Simulation summary

MACE-MPA-0 (machine-learned potential) run on YAgOSe (R-3m) finished: GH = 31.57 GPa, polycrystalline Young's modulus (Hill) = 83.01 GPa, C11 = 108.8 GPa, C12 = 57.63 GPa, C13 = 59.26 GPa, C33 = 102.9 GPa
r2SCAN+D3(BJ) run on ScSbSe₃ (P2₁/m), -2% uniaxial strain along [100] finished: lowest zone-center optical phonon frequency (negative if imaginary) = 52.03 cm⁻¹
GGA-PBEsol run on InS (indium monosulfide) (Pnnm), +0.5% biaxial strain in the (100) plane finished: static k value = 19.3
PET-OMat-S (machine-learned potential) run on HfZrCo₂As₂ (P-4m2) finished: C44 = 78.91 GPa, Poisson's ratio (Voigt–Reuss–Hill average) = 0.262, longitudinal sound velocity vl (polycrystalline) = 5.298 km s⁻¹, isotropic aggregate VS = 3.009 km s⁻¹, Debye temperature (elastic) = 391.7 K
LAK run on Fe₇Pd (Im-3m) finished: magnetic moment per atom = 2.55 Bohr magnetons per atom
MACE-MPA-0 (machine-learned potential) run on DyRuSi₃ (I4mm) finished: lowest zone-center optical phonon frequency (negative if imaginary) = 88.81 cm⁻¹
GGA-PBEsol run on Zr₂GaN (R-3m) finished: mean atomic volume = 15.7 Å3/atom
r²SCAN run on VPtSSe3 (Pm) finished: near-Fermi-level density of states (DOS, window half-width ≈ 0.2 eV) = 0.074 states/eV per atom, near-EF spin polarization = 40.13 %, max. atomic spin moment ms = 1.201 Bohr magnetons
rev-vdW-DF2 run on SiSSe (C2/m) finished: calculated electronic band gap = 1.96 eV
HSE run on VGeSb (I4mm), on the lattice of VGeAs finished: calculated electronic band gap = 0.00 eV
r²SCAN run on VMo₂CrO₆ (R3), at 6 GPa finished: lowest zone-center optical phonon frequency (negative if imaginary) = 177.5 cm⁻¹
HSE12s run on BaSrMnWO6 (F-43m) finished: max. atomic spin moment ms = 4.448 Bohr magnetons
MACE-MPA-0 (machine-learned potential) run on Sr₄ZnAu (P4/mmm) finished: mean atomic volume = 38.8 Å3/atom
r2SCAN+rVV10 run on Ge2ScSbSe5 (R3m) finished: mean atomic volume = 25.0 Å3/atom
r²SCAN run on YCoAl2 (Cmcm) finished: lowest zone-center optical phonon frequency (negative if imaginary) = 114.1 cm⁻¹
PET-OMat-S (machine-learned potential) run on Cu3Au-type PdAu₃ finished: mean atomic volume = 17.2 Å3/atom
r2SCAN+SOC run on CaCu₄Sb₂ (R-3m) finished: mean atomic volume = 18.3 Å3/atom
vdW-DF-C09 run on Y₄Zr₄Pb₃Sb (I4mm) finished: near-Fermi-level density of states (DOS, window half-width ≈ 0.4 eV) = 0.833 states/eV per atom
r²SCAN run on RbLiZnS2 (C2/c) finished: average ε∞ = 4.011, mean long-wavelength refractive index = 2.003
SG4 run on Nb₆VPt (Pm-3) finished: mean atomic volume = 16.8 Å3/atom
HSE run on CuInGa₄O₈ (F-43m) (remark: doubtful) finished: calculated electronic band gap = 0.45 eV
GGA-PBEsol run on zinc-blende indium bismuthide finished: mean atomic volume = 37.9 Å3/atom [experiment: InBi (P4/nmm): volume 29.88 Å³/atom (diffraction)]
HSE run on TiTa₂W₅ (I4/mmm) (remark: doubtful: it includes the strain energy of another functional's geometry) finished: heat of formation = -0.02 eV atom⁻¹
r2SCAN+rVV10 run on NaF (sodium fluoride) (I4/mmm) (remark: doubtful: two programs disagree under rVV10; without LO-TO splitting) finished: top zone-centre optical mode = 321 cm⁻¹ [experiment: NaF (Fm-3m): highest zone-centre phonon 250.5 cm⁻¹]